Simulation summary

BaAgO<sub>2</sub> (barium silver oxide) [P4/mmm, No. 123] by DFT (PBEsol) → resistivity from phonons at 300 K (in the basal plane) 13.12 μΩ cm, resistivity from phonons at 300 K (along c) 1304 μΩ cm, electron-phonon coupling constant λ 0.270, electrons' mean free path at 300 K 12.36 nm
Sr<sub>2</sub>GaBiO<sub>6</sub> (strontium gallium bismuth oxide) [C2/m, No. 12] by MACE-MPA-0 (machine-learned potential) → formation energy -2.11 eV per atom
LiNbO3-type ZnSnO<sub>3</sub>, +1% biaxial strain in the (11-20) plane by r2SCAN meta-GGA → strain normal to the (11-20) plane -0.848 %
GePdNi<sub>2</sub>Si<sub>2</sub> [P4mm, No. 99] by DFT (PBEsol) → density of states within about 0.2 eV of the Fermi level 0.466 states/eV per atom, shear modulus (Hill average) 34.51 GPa, Young's modulus (Hill average) 96.47 GPa, elastic constant C11 204.7 GPa, elastic constant C12 105.9 GPa, elastic constant C13 135.3 GPa
Th<sub>4</sub>N<sub>4</sub>Cl<sub>3</sub>F [Cm, No. 8] by r2SCAN meta-GGA → mean electronic relative permittivity 4.261, long-wavelength refractive index (mean over directions) 2.064
intermetallic Be<sub>5</sub>Sc [P6/mmm, No. 191] by DFT (PBEsol) → resistivity times mean free path, ρλ (along c) 11.71 10⁻¹⁶ Ω m²
NbWMo<sub>2</sub>Si<sub>8</sub> (niobium tungsten molybdenum silicide) [Pmmm, No. 47] by DFT-LDA → density of states within about 0.4 eV of the Fermi level 0.230 states/eV per atom
HfS<sub>3</sub> (hafnium sulfide) [P2<sub>1</sub>/m, No. 11], +1.8% shear strain between [100] and [010] by HSE06+D3 (remark: without LO-TO splitting) → highest zone-center phonon 554 cm⁻¹; vs measured: unstrained HfS3 (monoclinic P2_1/m, P21/m): highest zone-centre phonon 524 cm⁻¹ (single crystal, 300 K, Raman)
BeCdSSe [P3m1, No. 156] by HSE06@PBE → calculated band gap 1.96 eV
BiFeO<sub>3</sub> (bismuth iron oxide) [Pm, No. 6] by r2SCAN meta-GGA (remark: not the ground state) → volume 13.7 Å³ per atom; vs measured: BiFeO3 (R3c): volume 12.36 Å³/atom (296 K, diffraction)
Ba2Nb2O7 [C2/m] by DFT (PBEsol) → formation energy -2.89 eV per atom
Y<sub>3</sub>GaSe<sub>2</sub> (yttrium gallium selenide) [Immm, No. 71], -2% biaxial strain in the (001) plane by r2SCAN meta-GGA → volume 24.0 Å³ per atom